Computed values

Q: What does DFT (r2SCAN) give for As$_2$BCs$_3$ in C2/c?
A: The average volume per atom is 36.4 Å³/atom.

Task: estimate the r2SCAN+rVV10 result for GaNiY$_2$ in P2$_1$/m.
Answer: average volume per atom 21.6 Å³/atom

Task: estimate the r2SCAN+rVV10 result for ThCr2Si2-type BaCu$_2$S$_2$.
Answer: average volume per atom 18.8 Å³/atom
In experiments on BaCu2S2 (Pnma), the volume is 19.51 Å³/atom (diffraction).

Task: estimate the r2SCAN+U result for Ca3Co16VO32 in P1.
Answer: average volume per atom 11.1 Å³/atom

Task: estimate the r2SCAN+rVV10 result for NbHfO4 in I41md.
Answer: average volume per atom 12.2 Å³/atom

Task: estimate the DFT (r2SCAN) result for rock-salt titanium carbide in Fm$\bar{3}$m.
Answer: average volume per atom 10.1 Å³/atom
Experimentally, it has a volume of 10.13 Å³/atom (diffraction).

Q: What does DFT (r2SCAN) give for B$_3$Nb in C2/c?
A: The average volume per atom is 8.7 Å³/atom.

Task: estimate the r2SCAN+rVV10 result for spinel CuS$_4$Ti$_2$.
Answer: average volume per atom 17.6 Å³/atom
In the lab, it shows a volume of 17.89 Å³/atom (293 K, diffraction).

Task: estimate the HSEsol result for columbite magnesium niobate.
Answer: average volume per atom 11.1 Å³/atom
Measurements on it find a volume of 11.31 Å³/atom (diffraction).

Q: What does r2SCAN+rVV10 give for CsHgPrTe$_3$ in Cmcm?
A: The average volume per atom is 38.3 Å³/atom.

Task: estimate the r2SCAN+rVV10 result for Al$_4$P$_6$S$_{18}$ in C2.
Answer: average volume per atom 20.4 Å³/atom

Q: What does DFT (r2SCAN) give for CaCu$_2$Se$_4$Sn in I$\bar{4}$2m?
A: The average volume per atom is 25.8 Å³/atom.

Task: estimate the DFT (PBEsol) result for Ge$_4$Sc$_2$Zr$_3$ in P2$_1$/c.
Answer: average volume per atom 19.2 Å³/atom

Q: What does r2SCAN+rVV10 give for CsCu2NbTe4 in Pna21?
A: The average volume per atom is 31.7 Å³/atom.

Q: What does r2SCAN+U give for LiO$_4$Ti$_2$ in P$\bar{1}$?
A: The average volume per atom is 10.7 Å³/atom.
As measured, LiO4Ti2 (Fd-3m) has a volume of 10.55 Å³/atom (diffraction).

Task: estimate the r2SCAN+U result for Cu$_{32}$Hg$_{15}$MnO$_{64}$ in I$\bar{4}$.
Answer: average volume per atom 11.0 Å³/atom

Q: What does r2SCANh give for Bi$_{11}$NbO$_{48}$Sc$_{12}$ in C2?
A: The average volume per atom is 12.4 Å³/atom.

Task: estimate the DFT (r2SCAN) result for BaInLi$_2$ in Pmmn.
Answer: average volume per atom 30.1 Å³/atom

Q: What does r2SCAN+rVV10 give for AsP$_4$Y in P2$_1$/m?
A: The average volume per atom is 20.8 Å³/atom.

Q: What does DFT (r2SCAN) give for RhSnTh in P$\bar{6}$2m?
A: The average volume per atom is 22.6 Å³/atom.

Task: estimate the B3LYP result for ordered Sn$_{0.9375}$Ge$_{0.0625}$O$_2$ in Fmmm.
Answer: average volume per atom 12.2 Å³/atom

Q: What does DFT (r2SCAN) give for chalcocyanite (copper sulfate)?
A: The average volume per atom is 11.4 Å³/atom.
Experimentally, it has a volume of 11.36 Å³/atom (diffraction).

Q: What does hybrid DFT (HSE06) give for Ba$_2$S$_3$ in I4$_1$md?
A: The average volume per atom is 29.1 Å³/atom.

Q: What does r2SCAN+rVV10 give for CuMnNaSe$_2$ in P3m1?
A: The average volume per atom is 20.3 Å³/atom.

Q: What does r2SCAN+rVV10 give for CaMgO$_2$ (calcium magnesium oxide) in Pmmn?
A: The average volume per atom is 11.5 Å³/atom.

Task: estimate the r2SCAN+rVV10 result for Gd$_6$Zn$_{23}$ in Fm$\bar{3}$m.
Answer: average volume per atom 17.1 Å³/atom

Q: What does DFT (r2SCAN) give for LaCrO3 in R-3c?
A: The average volume per atom is 11.7 Å³/atom.
As measured, it has a volume of 11.79 Å³/atom (diffraction).

Task: estimate the hybrid DFT (HSE06) result for BeMgP$_4$Si$_2$ in I$\bar{4}$.
Answer: average volume per atom 18.7 Å³/atom

Task: estimate the DFT (r2SCAN) result for B$_3$Mn$_8$Si$_2$ in Pmmn.
Answer: average volume per atom 10.8 Å³/atom

Task: estimate the DFT (r2SCAN) result for Sm(CO$_3$)(OH) in P2$_1$2$_1$2$_1$.
Answer: average volume per atom 10.5 Å³/atom

Task: estimate the r2SCAN+rVV10 result for AgRuPr4 in F-43m.
Answer: average volume per atom 27.9 Å³/atom

Q: What does DFT (r2SCAN) give for Cu$_8$Si in I4/mmm?
A: The average volume per atom is 11.5 Å³/atom.